formula & space group & method & m*$_{DOS}$ (electrons) [mₑ] & conduction band effective density of states N$_{c}$ at 300 K [cm^-3] & energy distance from the lowest conduction band to the next [eV] & effective hole mass [mₑ] & m*$_{DOS}$,h [mₑ] & hole effective density of states (Nv) at 300 K [cm^-3] & experiment \\
\hline
MoS$_{2}$ & No. 194 & r²SCAN+rVV10 & 3.4 & 1.6e+20 & 0.00 & 1.0 & 1.0 & 2.6e+19 & hole mass = 0.8 m_e (2H, in the basal plane, 20 K, ARPES) \\
HoI$_{3}$O$_{9}$ & No. 14 & r2SCAN & 2.2 & 8.2e+19 & 0.00 & 6.4 & 5.2 & 3e+20 & - \\